Computed values

[rev-vdW-DF2] BeS (#164): bulk modulus = 43 GPa [experiment: BeS (F-43m): bulk modulus 105 GPa]
[r2SCAN meta-GGA] Al2CuZr (#12), neutral copper-on-aluminum antisite defect (CuAl), 36-atom supercell, referenced to the pure elements (remark: doubtful): formation energy = 0.5 eV
[HSE06 hybrid DFT] K2SbBr5 (C2), (001) surface, 15.7 Å film: calculated minimum direct band gap = 2.214 eV
[OFR2] InPd6Sb (#187): DOS near E_F (about ±0.4 eV) = 0.450 states/eV per atom
[EV93] Eu2H6Ru (#225): net magnetization = 1.6 μ_B/atom
[r2SCAN meta-GGA] GaTi3 (#223), neutral titanium-on-gallium antisite defect (TiGa), 32-atom simulation cell: average outward relaxation of the first-neighbor shell around the defect = -0.022 Å, largest atomic shift in the host crystal = 0.059 Å
[HSE06 hybrid DFT] Ba2Cd2Cu2S5 (#12): calculated widest band gap in the vicinity of the Fermi level = 2.220 eV, calculated highest occupied to lowest unoccupied eigenvalue gap = 2.220 eV [experiment: band gap 2.21 eV (UV-vis diffuse reflectance)]
[HSE12] Ba2MnO6Po (#225), (110)-oriented surface, 8.7 Å slab (remark: not the ground state): maximum site-projected spin moment = 3.555 μ_B
[r2SCAN+SOC] Y2PtTe (R3m), (11-20) surface, 8.3 Å film: work function = 3.4 eV
[SG4] LaRhPF (P4/nmm), (100) surface, 9.7 Å film: work function = 3.6 eV
[WC] NiAs-type ScTe: DOS near E_F (about ±0.2 eV) = 0.802 states/eV per atom, avg. Fermi velocity v_F = 3.405 10⁵ m/s
[HSE06 hybrid DFT] CsH2I (#59), (100)-oriented surface, 10.8 Å slab: calculated VBM–CBM gap = 4.9 eV